Computed values

Q: What does PBEsol give for Zr2V2CN3 in Pm?
A: The cell volume per atom is 10.3 Å³ per atom.

Q: What does optB88-vdW give for TeSe2 in C2 (at 4 GPa)?
A: The cell volume per atom is 25.5 Å³ per atom.

Task: estimate the LDA result for tetragonal Ag2BaSe2 in I4/mmm.
Answer: cell volume per atom 23.0 Å³ per atom

Task: estimate the r2SCAN result for CdSn2Se3 in P-3m1.
Answer: cell volume per atom 25.9 Å³ per atom

Q: What does r2SCAN-L give for orthorhombic PdNb2Si2 in Immm (+0.75% uniaxial strain along [100])?
A: The cell volume per atom is 15.3 Å³ per atom.

Task: estimate the HSE06 result for cubic NbNa3Se4 in I-43m.
Answer: cell volume per atom 26.1 Å³ per atom

Task: estimate the PBEsol result for tetragonal Zn6NbZr in P4/mmm.
Answer: cell volume per atom 15.3 Å³ per atom

Q: What does HSE06 give for orthorhombic Ir2Sc3YMg4 in Amm2?
A: The cell volume per atom is 21.6 Å³ per atom.

Task: estimate the PBEsol result for RbLiCdO2 in P3m1.
Answer: cell volume per atom 15.3 Å³ per atom

Q: What does N12 give for ZrPd2 in I4/mmm?
A: The cell volume per atom is 16.9 Å³ per atom.

Q: What does PET-MAD-S 1.6 (machine-learned potential) give for tetragonal ordered CdS0.5Se0.5 in P-4m2?
A: The cell volume per atom is 27.0 Å³ per atom.

Task: estimate the LDA result for orthorhombic GaIn2BSb2As2 in Pmm2.
Answer: cell volume per atom 24.9 Å³ per atom

Task: estimate the GFN1-xTB (tight binding) result for cubic GaPd7 in Fm-3m.
Answer: cell volume per atom 15.4 Å³ per atom

Task: estimate the PET-OMAD-S (machine-learned potential) result for cubic BiAgCa in F-43m.
Answer: cell volume per atom 26.9 Å³ per atom

When unstrained GeS (Pnma) is measured, the volume is 20.54 Å³/atom (diffraction).
Task: estimate the rVV10 result for orthorhombic germanium(II) sulfide (+1.6% uniaxial strain along [001]).
Answer: cell volume per atom 22.3 Å³ per atom

Task: estimate the PBEsol result for Na2YInI6 in R3.
Answer: cell volume per atom 39.7 Å³ per atom